Computed values

SevenNet-l3i5 (machine-learned potential) gives Ag2PdCr (space group #123) (remark: doubtful: it relaxed to a cell whose proportions differ from the given one's by over 8%) a B0 of 100 GPa.
PBEsol+DMFT predicts that Ti2Cl3I3 (space group Amm2) has a largest long-lived d-shell local moment in the paramagnetic state of 0.573 μB and a largest equal-time local magnetic moment of any d shell of 1.484 μB.
HISS predicts that the (100) surface of Zn5S2SeTe2 (space group I-4m2) (6.1 Å film) has an ionisation energy of 5.81 eV.
r2SCAN+rVV10 predicts that Co at the Mn position (Co_Mn) in AlRuMnTi (space group #216) (1 in 8) (remark: doubtful: it includes the strain energy of another functional's geometry) has a substitutional energy of -1.03 eV.
PBEsol gives the (001) surface of ScPtIn2 (space group Cmcm) (3.8 Å film) a surface energy σ of 1.37 J m-2.
PET-OMat-S (machine-learned potential) predicts that As at the Te position (As_Te) (next to 2 Cd and 2 Hg) in Hg3Cd5Se6Te2 (space group #1) (1 in 4) has a substitutional energy of 1.04 eV.
PBEsol predicts that Y at the Zr position (Y_Zr) in ZrB2 (space group #164) (1 in 18) has a DOS within ~0.4 eV of EF of 0.079 states/eV per atom.
r2SCAN+rVV10 predicts that a neutral O monovacancy (V_O) in 2H-NiAgO2 (space group #194) (32-atom cell, from the pure elements) (remark: doubtful: it includes the strain energy of another functional's geometry) has an E_f of 2.29 eV.
OFR2 predicts that RhOsSr2O6 (space group #148) has a calculated electronic band gap of 0.00 eV.
GW (G0W0@r2SCAN) gives ZrSr6O8 (space group #225) a calculated maximum gap around the Fermi energy of 5.321 eV and a calculated HOMO-LUMO gap of 5.321 eV.
SOGGA predicts that Pd5Pt3Si (space group Imm2) has a DOS within ~0.4 eV of EF of 0.959 states/eV per atom.
r2SCAN gives AlIrSrBa (space group #8) a B0 of 25 GPa.
LDA predicts that WC-type MoN has a DOS within ~0.4 eV of EF of 0.558 states/eV per atom.
r2SCAN gives the (100) surface of Zr2Ni2Ag (space group P4/mbm) (10.5 Å film) an electron work function of 3.60 eV.
r2SCAN gives a neutral Zn vacancy (5-fold site) in La3ScZn4 (space group P4/mmm) (32-atom cell) a DOS within ~0.4 eV of EF of 0.934 states/eV per atom.
r2SCAN predicts that LaCu2P2 (space group Fmmm) has an a of 5.508 Å, a b of 5.510 Å, a c lattice constant of 11.24 Å, a theoretical density of 6.386 g cm⁻³, an average distance from each atom to its closest neighbor of 2.508 Å and a mean bond length at the P site for 4-fold coordination of 2.353 Å.
MVS predicts that Ru4Ni3 (space group C2/m) has a DOS within ~0.2 eV of EF of 1.110 states/eV per atom.
sX-LDA gives a (100)-oriented GaIn4As4Sb surface (space group #119) (8.6 Å film) an EA of 4.18 eV.
HSE06 gives Ca at the Sn position (Ca_Sn) in SnZnCu2S4 (space group #121) (1 in 4) a calculated maximum gap around the Fermi energy of 1.203 eV and a calculated HOMO-LUMO gap of 0.000 eV.
optB88-vdW predicts that a neutral As monovacancy (V_As) (site 2 of 4) in MoTa3As4P4 (space group #8) (36-atom cell, from the pure elements) (remark: doubtful: it includes the strain energy of another functional's geometry) has an E_f of 0.97 eV.
SevenNet-l3i5 (machine-learned potential) predicts that a (100)-oriented WNbB surface (space group #63) (4.9 Å film) has a surface energy σ of 3.90 J m-2.
optPBE-vdW gives PdNi7 (space group Fm-3m) a DOS within ~0.4 eV of EF of 1.515 states/eV per atom and a largest atomic spin magnetic moment of 0.678 μB.
r2SCAN+D3(BJ) predicts that Al at the Zn position (Al_Zn) (3-fold site) in WZn2MgO6 (space group #146) (1 in 8) has a cell spin magnetic moment of 1 μB and a largest atomic spin magnetic moment of 0.173 μB.
HSE06 predicts that a neutral native Os interstitial (Os_i) in OsLa6I10 (space group #2) (34-atom cell, from the pure elements) has an E_f of 2.81 eV.
When undoped B3Si (Imma) is measured, the band gap is 2.0 eV (diffuse reflectance). PBEsol gives Sn at the Si position (Sn_Si) (site 2 of 2) in B3Si (space group #74) (1 in 8) a calculated maximum gap around the Fermi energy of 1.023 eV and a calculated HOMO-LUMO gap of 1.023 eV.
HSE06 gives CaRuNiSi2 (space group I-4m2) a calculated electronic band gap of 0.00 eV.
vdW-DF predicts that a (11-20)-oriented In2Ca surface (space group #194) (7.3 Å film) (remark: doubtful: it includes the strain energy of another functional's geometry) has a surface energy σ of 0.64 J m-2.
AM05 gives the (10-10) surface of Zr6SnBi2 (space group P-62m) (6.7 Å film) an electron work function of 3.19 eV.
r2SCAN+SOC predicts that a (100)-oriented Ga2PdIrLa surface (space group #129) (4.3 Å film) (remark: doubtful) has a DOS within ~0.2 eV of EF of 0.464 states/eV per atom.
PBEsol gives a neutral Pt monovacancy (V_Pt) (site 1 of 4) in Pt8LaSr3 (space group #8) (36-atom cell, from the pure elements) an E_f of 2.28 eV.
r2SCAN predicts that Ga at the Si position (Ga_Si) in Sc7Si2Te2 (space group #44) (1 in 6) has a substitutional energy of 0.40 eV.
HSE06 predicts that a (10-10)-oriented Al3Ni2PdHf3 surface (space group #189) (18.0 Å film) has an electron work function of 4.00 eV.